DFT results

Sr4Bi2O(103) slab in I4/mmm, no. 139, terminated by half a layer of Sr over Bi, from the bulk band edges
functional: HSE06
electron affinity: 0.78 eV

Ba2InIrO6(001) slab in C2/m, no. 12, terminated by half a layer of In over O, from the bulk band edges
functional: r2SCAN
electron affinity: 4.42 eV

CaAgVO4(010) slab in Pnma, no. 62, terminated by O over CaAgVO2, from the bulk band edges
functional: HSE06
electron affinity: 3.39 eV

Mg4VO5(310) slab in I4/m, no. 87, terminated by Mg4VO5 over Mg4VO5, from the bulk band edges
functional: r²SCAN+U
electron affinity: -0.15 eV

BaNiF4(100) slab in Cmc2_1, no. 36, terminated by half a layer of BaNiF4 over BaNiF4, from the bulk band edges
functional: r²SCAN+U
electron affinity: 1.11 eV

orthorhombic PbCl2(001) slab, terminated by Cl over Pb, from the bulk band edges
functional: r²SCAN+rVV10
electron affinity: 2.73 eV

TlIn3S5(010) slab in C2/m, no. 12, terminated by TlIn3S5 over TlIn3S5, from the bulk band edges
functional: r2SCAN
electron affinity: 4.25 eV

SrCa5O6(111) slab in C2/m, no. 12, terminated by SrCaO2 over Ca2O2, from the bulk band edges
functional: HSE06
electron affinity: -0.60 eV

CaCuO2(111) slab in Cmmm, no. 65, terminated by O over O and CaCu, from the bulk band edges
functional: r2SCAN
electron affinity: 4.45 eV

CaC2O4(301) slab in Pmna, no. 53, terminated by CaCO2 over CO2, from the bulk band edges
functional: HSE06
electron affinity: 2.83 eV

AgBS2(103) slab in I-42d, no. 122, terminated by Ag over S, from the bulk band edges
functional: HSE06
electron affinity: 3.09 eV

MoTe2(0001) slab in P-6m2, no. 187, terminated by Te over Mo, from the bulk band edges
functional: HSE06
electron affinity: 3.74 eV
measured: MoTe2 (P63/mmc): electron affinity = 4.14 eV (film, 5.6 nm, UPS valence edge combined with the Tauc gap)

stannite-type Cu2FeSnSe4(001) slab, terminated by half a layer of Cu over 2 Se, from the bulk band edges
functional: r2SCAN
electron affinity: 4.60 eV

Gd2Zn(SO4)2(TeO3)2(011) slab in P-1, no. 2, terminated by O over half a layer of S2O2, O, O and Gd, from the bulk band edges
functional: HSE06
electron affinity: 4.68 eV

Ca7CuPt2O12(100) slab in C2, no. 5, terminated by half a layer of O over half a layer of O and 2 Ca, from the bulk band edges
functional: r2SCAN
electron affinity: 4.30 eV

Sr2In2O5(010) slab in C2/m, no. 12, terminated by Sr2In2O5 over Sr2In2O5, from the bulk band edges
functional: HSE06
electron affinity: 2.08 eV

Ba2Y2O5 in C2/m, (001) surface, ending in half a plane of O over Ba, from the bulk band edges
functional: HSE06
electron affinity: -0.85 eV

Ca5CoO6(131) slab in C2/m, no. 12, terminated by Ca5CoO6 over Ca5CoO6, from the bulk band edges
functional: r²SCAN+U
electron affinity: 0.96 eV

Ba2CuF6(110) slab in Cmce, no. 64, terminated by F over Ba, from the bulk band edges
functional: r2SCAN
electron affinity: 3.52 eV

AgSiF5(110) slab in C2/c, no. 15, terminated by F over Ag, from the bulk band edges
functional: r2SCAN
electron affinity: 3.73 eV

Y2ZnSe4(111) slab in Fd-3m, no. 227, terminated by half a layer of Y over Zn, from the bulk band edges
functional: r²SCAN+rVV10
electron affinity: 4.05 eV

ZnIn2Se4(110) slab in I-4, no. 82, terminated by half a layer of ZnIn over Se, from the bulk band edges
functional: r²SCAN+rVV10
electron affinity: 4.51 eV

Cu2Ga2TeS3(001) slab in C2, no. 5, terminated by S over Ga, from the bulk band edges
functional: r2SCAN
electron affinity: 4.48 eV

beta-Zn2P2O7(010) slab in C2/m, no. 12, terminated by Zn over 2 O, from the bulk band edges
functional: r2SCAN
electron affinity: 2.61 eV

C5H4N2O5Pb(10-1) slab in P2_1/c, no. 14, terminated by H (out of CHN) over half a layer of Pb2H2O2, CN (out of CHN) and H2O2, from the bulk band edges
functional: r²SCAN+rVV10
electron affinity: 3.04 eV

AgCoF3(10-14) slab in R-3c, no. 167, terminated by F over AgCoF, from the bulk band edges
functional: HSE06
electron affinity: 4.07 eV

NaNd2OsO6(11-3) slab in P2_1/c, no. 14, terminated by O over 2 O, from the bulk band edges
functional: r2SCAN
remark: 4f levels left out
electron affinity: 3.45 eV

Tl3BiCl6(110) slab in P4_2/m, no. 84, terminated by half a layer of Tl over Cl, from the bulk band edges
functional: HSE06
electron affinity: 2.97 eV

LiBeP(001) slab in P4/nmm, no. 129, terminated by Li over P, from the bulk band edges
functional: HSE06
electron affinity: 1.62 eV

MgZnSn2As4(110) slab in I-4, no. 82, terminated by As over MgSn, from the bulk band edges
functional: r²SCAN+rVV10
electron affinity: 4.44 eV

LiLa2HO3(011) slab in Immm, no. 71, terminated by LiH over O, from the bulk band edges
functional: HSE06
electron affinity: 2.62 eV

BaZnO2(10-10) slab in P3_121, no. 152, terminated by Ba over O, from the bulk band edges
functional: r2SCAN
electron affinity: 0.36 eV